WZnO<sub>4</sub> in C2/c; r2SCAN+rVV10; conduction-band effective mass at 15° from the c axis 1.9 mₑ; effective mass of electrons along the crystallographic b axis 3.7 mₑ; effective electron mass at 15° to the a* axis 4.6 mₑ
Zn<sub>3</sub>MgSc<sub>2</sub> in P4/mmm; r²SCAN; interband ε<sub>2</sub> at 0.5 eV 33; interband ε<sub>2</sub> at 0.75 eV 44; interband ε<sub>2</sub> at 1 eV 37; interband ε<sub>2</sub> at 1.25 eV 35; interband ε<sub>2</sub> at 1.5 eV 31; interband ε<sub>2</sub> at 2 eV 19
DyCo3B2 in P6/mmm; r²SCAN; intensity reflection coefficient at 450 nm 48 %; intensity reflection coefficient at 550 nm 52 %; intensity reflection coefficient at 633 nm 55 %; intensity reflection coefficient at 650 nm 56 %
Sn<sub>2</sub>Co<sub>3</sub> in R-3m; r²SCAN; mean atoms-in-molecules (AIM) basin volume for Co 12.6 Å^3; mean atoms-in-molecules (AIM) basin volume for Sn 20.5 Å^3
Ca<sub>2</sub>SeBr<sub>2</sub> in P-3m1; r2SCAN+rVV10; electron effective mass m* 0.63 mₑ
Ni<sub>7</sub>Ge in Fm-3m; r²SCAN; plasma energy ħω_p 3.91 eV; root-mean-square Fermi velocity 2.67 ×10⁵ m/s; ρλ 10.6 ×10⁻¹⁶ Ω m²; current spin polarization 23 %
Y2Be2FeSi2O10 in P21/c; r2SCAN+U; electron effective mass for density of states calculations 6.6 mₑ; 300 K effective density of conduction-band states N<sub>C</sub> 4.3e+20 cm^-3; splitting between the lowest CB and the next like-spin CB 0.03 eV; density of states effective mass of holes 25 mₑ; effective density of states in the valence band at room temperature 3.1e+21 cm^-3; spacing between the uppermost valence band and the next one of like spin 0.61 eV
PdRh<sub>6</sub>Ti<sub>5</sub> in Immm; r²SCAN; interband ε<sub>2</sub> at 3 eV 30; interband ε<sub>2</sub> at 5 eV 11
BiNi<sub>9</sub>Mn<sub>2</sub> in P4/mmm; r²SCAN; (ρλ)_max (worst transport axis) 17.3 ×10⁻¹⁶ Ω m²; current spin polarization 76 %
Ac2UNpO8 in P-1; r²SCAN; abs(m<sub>spin</sub>) on U (SOC) 0.81 μ_B; abs(m<sub>spin</sub>) on Np (SOC) 1.71 μ_B; net spin moment with SOC 2.82 μB per formula unit
RuMnNbGe in F-43m; r²SCAN; ratio of bulk modulus to shear modulus 2.22; longitudinal elastic wave velocity (v<sub>l</sub>) 6.39 km s⁻¹; transverse acoustic velocity 3.39 km s⁻¹; Debye velocity 3.79 km s⁻¹; Debye temperature θ<sub>D</sub> 470 K; minimum lattice thermal conductivity 1.3 W/m-K
Ga<sub>2</sub>Pd<sub>5</sub> in Pnma; r²SCAN; volume per atom 14.7 Å^3/atom [measured: volume = 14.69 Å³/atom (diffraction)]